Simulation summary

According to r2SCAN+rVV10, MoTaSrBaO₆ in F4̄3m, cubic has a ρ_calc of 7.44 g/cm³ and a cohesive energy (E_coh) of 6.60 eV atom⁻¹. At the a study of an altermagnet's splitting in HSE06 (with r2SCAN+rVV10's k-mesh correction) level, V₂PO₄N in Fdd2, orthorhombic (remark: from a coarse k-mesh) shows a mean AM spin splitting at the HSE06 level of 0.017 eV. At the r2SCAN+U level, NaCrO₆S in P2₁/m, monoclinic shows a V/N of 11.5 Å³ per atom. At the DFT-r2SCAN level, ReMoKO₆ in P4mm, tetragonal shows a net magnetization of 0.00 μB per atom. At the r2SCAN+U level, strontium cobaltate in P4/mmm, tetragonal shows a V/N of 11.2 Å³ per atom. Experimentally, SrCoO3 (Pm-3m) has a volume of 11.23 Å³/atom (diffraction). According to r2SCANh, Ag₂BaO₂ in I4₁/amd, tetragonal has a formation energy per atom of -1.27 eV atom⁻¹. According to r2SCAN+rVV10, Cu₂SeS₄ in P2₁, monoclinic has a net magnetization of 0.00 μB per atom. According to DFT-r2SCAN, BiPbCa₆O₂ in Fm3̄m, cubic has a formation energy per atom of -1.74 eV atom⁻¹. At the DFT-r2SCAN level, olivine-type Mg₂GeS₄ shows a ρ_calc of 2.87 g/cm³, an energy relative to competing phases of -38 meV per atom and a cohesive energy (E_coh) of 3.90 eV atom⁻¹. According to DFT-r2SCAN, MnCoNa₂O₄ in P2/m, monoclinic has a spin polarisation of the current along its most favourable direction of 0.0 %, a maximal altermagnetic spin-splitting energy of 0.00 eV and an average altermagnetic (AM) splitting of opposite-spin bands of 0.000 eV. According to DFT-HSE06, SnSr₃Se₄ in Fmm2, orthorhombic has a computed minimum direct energy gap of 1.79 eV. According to the learned potential PET-OMATPES, at its own relaxed structure and not DFT's, V₂Tl₃NaO₆F₂ in P3̄m1, trigonal has a MLIP-relaxed volume of 16.90 Å³ per atom, a formation energy ΔE_f predicted by a machine-learned interatomic potential (MLIP) for its own relaxed structure of -2.133 eV atom⁻¹ and an energy above hull after MLIP-only relaxation of 28 meV per atom. According to DFT-PBE, thorium hexaboride in Pm3̄m, cubic (ISPIN = 1) has a formation energy per atom of -0.49 eV atom⁻¹. As measured, ThB6 (cubic, D2_1 type, Pm-3m) has a formation enthalpy of -66 kcal/mol (298 K). At the r2SCAN+U level, MoCs₂F₆ in I4/mmm, tetragonal shows a net magnetization of 0.22 μB per atom. At the DFT-r2SCAN level, AgLi₂AsSe₄ in Pmn2₁, orthorhombic shows a formation energy per atom of -0.60 eV atom⁻¹. At the DFT-r2SCAN level, LaCaH₅ in P4/mmm, tetragonal shows a computed E_g of 1.10 eV. According to DFT-r2SCAN, NiMnC₃N₃ in C2/m, monoclinic has a net magnetization of 0.00 μB per atom. According to DFT-r2SCAN, Rh₂Fe in I4/mmm, tetragonal has a largest atomic magnetic moment of 3.38 μB, a magnetic polarization J of 1.56 T, a spin polarization ratio at the Fermi energy (absolute value) of 50 % and a min(E_non-FM) − E_FM of 38.2 meV per magnetic atom. According to DFT-r2SCAN, Ir₃Mn₃Ge₂B in P6̄2m, hexagonal has a formation energy per atom of -0.22 eV atom⁻¹. According to r2SCAN+rVV10, Mo₃Cr₃Rb₂S₆ in P6̄, hexagonal has a formation energy per atom of -0.87 eV atom⁻¹. At the DFT-r2SCAN level, CuGdLaO₄ in Cmcm, orthorhombic shows a formation energy per atom of -2.86 eV atom⁻¹. At the DFT-r2SCAN level, 1T-manganese diselenide (remark: the magnetic order is undecided) shows a largest atomic magnetic moment of 3.31 μB, a magnetic polarization J of 0.53 T, a spin polarization ratio at the Fermi energy (absolute value) of 99 % and a min(E_non-FM) − E_FM of 4 meV per magnetic atom. Experimentally, MnSe2 (P-3m1) has a saturation moment per atom of 1.3 μB (monolayer, film, approximate, MBE-grown on GaSe-seeded GaAs). Experimentally, MnSe2 (cubic, Pa-3) has an ordered moment of 5 μB (for Mn, 4.2 K). At the DFT-r2SCAN level, HfFe5 in P6/mmm shows a formation energy per atom of -0.02 eV atom⁻¹. According to DFT-PBEsol, solid hydrogen peroxide (H₂O₂) (compare: mixture) has a V_0 (PBEsol) of 7.66 Å³ per atom and a PBEsol formation energy of -0.617 eV atom⁻¹. Experiment gives it a volume of 8.24 Å³/atom (diffraction). At the an optimally tuned hybrid (PBE-based) level, CdAg₂O₄ in I4₁/a, tetragonal shows a tuned short-range exact-exchange mixing parameter of 13.0 % and a mean-square spread of the Wannier orbital chosen for optimal tuning of 1.06 Å². At the DFT-r2SCAN level, YMn2Ir4Si2 in I4/mmm shows a formation energy per atom of -0.85 eV atom⁻¹. At the DFT-PBE level, CoMoSi in Cmcm, orthorhombic shows a net magnetization of 0.00 μB per atom. According to DFT-r2SCAN, BeFe₃TaHf in P3̄m1, trigonal has a ρ_calc of 11.26 g/cm³, an energy relative to competing phases of 45 meV per atom, a cohesive energy (E_coh) of 5.53 eV atom⁻¹ and a Fermi-level density of states of 0.72 per eV per atom. At the DFT-PBE level, lithium metatitanate in Cc, monoclinic shows a V/N of 11.4 Å³ per atom. In experiments on Li2TiO3 (C2/c), the volume is 8.86 Å³/atom (diffraction). At the HSE06+D3 level, sodium bismuth disulfide in C2/c, monoclinic shows a computed E_g of 1.18 eV. In experiments on NaBiS2 (alloy, Fm-3m), the band gap is 1.4 eV (nanostructure, optical absorption). At the DFT-HSE06 level, Bi₂TlO₄Br in P4/mmm, tetragonal shows a computed minimum direct energy gap of 3.04 eV. According to DFT-HSE06, HfPbF₇ in Pm, monoclinic has a computed E_g of 2.15 eV.